DFT results

Compound & Space group & Case & Theory & Result & expt. \\
\hline
Cu2Al5 & I4/mmm & -2.25% biaxial strain parallel to (100) & SevenNet-0 (machine-learned potential) & total energy per atom referenced to zero strain 3.398 meV per atom; mean in-plane stress (negative in compression) -1.622 GPa & - \\
ErOs2 & Fd-3m & - & DFT (r2SCAN) & ΔHf -0.46 eV per atom & - \\
MgTi3C & Pm-3m & - & PET-MAD-S 1.6 (machine-learned potential) & ΔHf -0.40 eV per atom & - \\
BaPb2Te3 & P-3m1 & -0.5% biaxial strain parallel to (0001) & GW (G0W0 from HSE06) & absorption edge at α = 10 μm⁻¹ 2.518 eV; power reflection coefficient at 589 nm 37.09 %; real part of the complex refractive index at 589 nm 4.115; imaginary part of the refractive index at 589 nm 0.031; real part of the complex refractive index at 193 nm 0.840; imaginary part of the refractive index at 193 nm 1.359 & - \\
C4H12Cl2PtS2 & P21/c & at 1.5 GPa & SCAN & computed Eg^dir 3.085 eV & - \\
hexagonal VB2 & - & - & WC & computed bandgap energy 0.00 eV & band gap 0 eV (a metal, no gap) \\
V2Co3NiSi6 & R3m & - & DFT (PBEsol) & ΔHf -0.43 eV per atom & - \\
Cu2CdSiTe4 & Aem2 & - & BEEF-vdW & ΔHf -0.10 eV per atom & - \\
Li3N & P6/mmm & - & WC & mean atomic volume 11.2 Å³/atom & volume 11.36 Å³/atom (diffraction) \\
CdHg2ZnS4 & P3m1 & - & AM05 & ΔHf -0.45 eV per atom & - \\
C18H8N4O2 & C2/m & under 2 GPa & DFT (r2SCAN) & computed bandgap energy 1.53 eV & - \\
TlCuO2 & P63/mmc & +1.5% biaxial strain in the (0001) plane & DFT (r2SCAN) & computed bandgap energy 0.00 eV & - \\
W2Ru6SiGe3 & I4mm & - & DFT (r2SCAN) & ΔHf -0.20 eV per atom & - \\
TaSi3C4 & Amm2 & under 3 GPa & SevenNet-0 (machine-learned potential) & mean atomic volume 11.2 Å³/atom & - \\
In2CS & I-42d & uniaxial ε_[110] = +4.5%, ε⊥ = 0 & hybrid DFT (HSE06) & mean distance to the closest neighbouring atom 2.301 Å; shortest In nearest-neighbour distance 2.190 Å; maximum distance from In to its first-shell neighbors 2.204 Å & - \\
Fe5CoNi6 & Immm & - & DFT (PBEsol) & DOS near EF (about ±0.4 eV) 0.816 states/eV per atom; spin polarization P close to the Fermi level -34.79 %; maximum spin magnetic moment on a single atom 2.660 μ_B & - \\
TiTaCu5Pt & Pmm2 & -3.6% biaxial strain parallel to (001) & PET-MAD-S 1.6 (machine-learned potential) & total energy per atom referenced to zero strain 30.90 meV per atom; mean in-plane stress (negative in compression) -10.39 GPa & - \\
Ta5Mn4Ir & P4/mmm & - & DFT (r2SCAN) & ΔHf -0.18 eV per atom & - \\
Ag8In3Sn & R3m & +2% [0001] uniaxial strain & rev-vdW-DF2 & DOS near EF (about ±0.4 eV) 0.356 states/eV per atom & - \\
HfZrAg & I4mm & - & DFT (PBEsol) & mean atomic volume 20.2 Å³/atom & - \\
Sb2Si3S9 & P63/m & -1% biaxial strain parallel to (0001) & DD-PBE0 & computed Eg^dir 2.851 eV & - \\
RuPd3Ge2Si2 & P4mm & - & BLYP & DOS near EF (about ±0.2 eV) 0.237 states/eV per atom; spin polarization P close to the Fermi level 21.40 %; maximum spin magnetic moment on a single atom 0.469 μ_B & - \\
CrS2 & Fd-3m & - & DFT-LDA & mean atomic volume 15.8 Å³/atom & - \\
V3Sb & Cmcm & - & PET-OMAD-S (machine-learned potential) & mean atomic volume 14.8 Å³/atom & V3Sb (Pm-3n): volume 14.71 Å³/atom (diffraction) \\
C18H16O4S2 & P21/c & under 2 GPa & M11 & computed bandgap energy 8.07 eV & - \\
SrPbO3 & Pm-3m & - & DFT (PBEsol) & Poisson's ratio (Hill) 0.280; longitudinal wave velocity of the polycrystalline aggregate 5.207 km/s; vt (polycrystal) 2.879 km/s; θD^el 385.8 K & - \\
ZnN6 & C2 & under 6 GPa & TPSSh & computed Eg^dir 3.662 eV; median of the energy distribution of optical transitions 6.788 eV & - \\
ZnGeN2 & R-3m & - & DFT (r2SCAN) & crystal density 5.139 g/cm^3; lattice parameter a 3.371 Å & - \\
Tl2SCl4Br2 & I4/mmm & - & DFT (r2SCAN) & directionally averaged hole effective mass (harmonic mean) 3.619 m_e & - \\
Mg2Y3Sn & P-3m1 & -2.4% biaxial strain parallel to (0001) & DFT (r2SCAN) & strain perpendicular to the (0001) plane 0.779 % & - \\
fergusonite LuNbO4 & - & - & DFT (PBEsol) & computed bandgap energy 3.55 eV & - \\
Sr2Mo2CP2 & C2/m & - & MACE-MPA-0 (machine-learned potential) & lowest zone-center optical phonon frequency (negative if imaginary) 89.82 cm⁻¹ & - \\